2H-molybdenum diselenide, gallium-on-molybdenum substitution, substitution level 1/8; HSE06+D3(BJ); calculated widest gap near the Fermi level: 0.518 eV; calculated gap between filled and empty levels: 0.021 eV; largest spin moment on one atom: 0.202 μB [experiment: undoped MoSe2 (P63/mmc): band gap = 1.1 eV (indirect)]
AgNCO [No. 63]; r2SCAN+D3(BJ)+SOC; calculated widest gap near the Fermi level: 2.296 eV; calculated gap between filled and empty levels: 2.296 eV [experiment: optical gap = 4.0 eV (optical)]
Cr2ZnBaO8 [No. 148], neutral barium-on-zinc antisite, 48-atom supercell; r2SCANh; calculated widest gap near the Fermi level: 3.842 eV; calculated gap between filled and empty levels: 3.842 eV
LiCaAs [P4/nmm], neutral As-on-Li antisite, 24-atom cell; DSH; calculated widest gap near the Fermi level: 1.305 eV; calculated gap between filled and empty levels: 1.305 eV
CoSb2-type iridium pernitride, niobium-on-iridium substitution, doped with 6.25% niobium; HSE06; calculated widest gap near the Fermi level: 1.043 eV; calculated gap between filled and empty levels: 1.043 eV
C2BiO3 [C2/m], neutral O vacancy (5-fold site), 36-atom cell; HSE06+D3(BJ); calculated widest gap near the Fermi level: 2.159 eV; calculated gap between filled and empty levels: 2.159 eV
ordered CdS0.25Se0.75 [No. 6]; HSE06; calculated widest gap near the Fermi level: 1.610 eV; calculated gap between filled and empty levels: 1.610 eV
Zn3Mo2O9 [P21/m], As substituting for Mo (site 2 of 2), 1 in 4; HSE06; calculated widest gap near the Fermi level: 3.705 eV; calculated gap between filled and empty levels: 0.480 eV; net spin moment of the cell: 1 μB; largest spin moment on one atom: 0.236 μB
vacancy-ordered double perovskite cesium zirconium chloride; LDA; calculated widest gap near the Fermi level: 3.523 eV; calculated gap between filled and empty levels: 3.523 eV [experiment: Cs2ZrCl6 (Fm-3m): optical gap = 4.77 eV (nanostructure, UV-visible absorption onset)]
calcium pyrotantalate [No. 12], molybdenum-on-tantalum substitution, substitution level 1/6; PBEsol; calculated widest gap near the Fermi level: 2.929 eV; calculated gap between filled and empty levels: 0.540 eV
SnPb2MgS4 [No. 2], neutral interstitial magnesium, 32-atom supercell; r2SCAN; calculated widest gap near the Fermi level: 0.871 eV; calculated gap between filled and empty levels: 0.000 eV
Mg8PSe7 [Cm], far pair; HSE06; calculated widest gap near the Fermi level: 1.753 eV; calculated gap between filled and empty levels: 1.384 eV; net spin moment of the cell: 2 μB; largest spin moment on one atom: 0.496 μB; interaction energy of the pair (negative for attraction): -0.036 eV
SrHfO3 [Pnma]; TM; calculated widest gap near the Fermi level: 4.267 eV; calculated gap between filled and empty levels: 4.267 eV [experiment: SrHfO3 (Pnma): band gap = 6.1 eV (film, spectroscopic ellipsometry)]
OII-hafnium oxide, magnesium-on-hafnium substitution, substitution level 1/8; OFR2; calculated widest gap near the Fermi level: 3.253 eV; calculated gap between filled and empty levels: 0.094 eV [experiment: undoped HfO2 (monoclinic, P21/c): band gap = 6.0 eV (approximate)]
RbPS3 [Immm], neutral S vacancy (3-fold site), 40-atom cell; HSE06; calculated widest gap near the Fermi level: 2.849 eV; calculated gap between filled and empty levels: 2.849 eV
InBa3Se4Cl [No. 140], neutral missing barium atom (9-fold site), 36-atom supercell; HSE06; calculated widest gap near the Fermi level: 2.945 eV; largest spin moment on one atom: 0.154 μB
CuLa2LiO2S2 [No. 115]; PBEsol; calculated widest gap near the Fermi level: 2.071 eV; calculated gap between filled and empty levels: 2.071 eV
CsB2TaO6 [No. 31], gallium-on-boron substitution, doped with 12.5% gallium; PBE0; calculated widest gap near the Fermi level: 6.301 eV; calculated gap between filled and empty levels: 6.301 eV
chalcopyrite CdGeP2 [I-42d], Pb substituting for Ge, 1 in 8; PBEsol; calculated widest gap near the Fermi level: 0.613 eV; calculated gap between filled and empty levels: 0.613 eV [experiment: undoped CdGeP2 (chalcopyrite, I-42d): band gap = 1.8 eV (298 K)]
CdSb6S8I4 [No. 2], neutral missing antimony atom (site 2 of 3), 38-atom supercell; HSE06 (remark: doubtful: this method may have relaxed the cell to another structure than the given one); calculated widest gap near the Fermi level: 1.800 eV; calculated gap between filled and empty levels: 0.000 eV
ordered Mg0.5Zn0.5S0.625Te0.375 [No. 156]; HSE06; calculated widest gap near the Fermi level: 1.044 eV; calculated gap between filled and empty levels: 1.044 eV
Ga3PAsSb [P3m1]; HSE06; calculated widest gap near the Fermi level: 0.394 eV; calculated gap between filled and empty levels: 0.394 eV
double perovskite RuLa2NaO6, rhenium-on-ruthenium substitution, substitution level 1/4; HSE06 (remark: not the ground state; doubtful); calculated widest gap near the Fermi level: 1.225 eV
In2LaKCl6 [No. 146]; HSE06; calculated widest gap near the Fermi level: 4.333 eV; calculated gap between filled and empty levels: 4.333 eV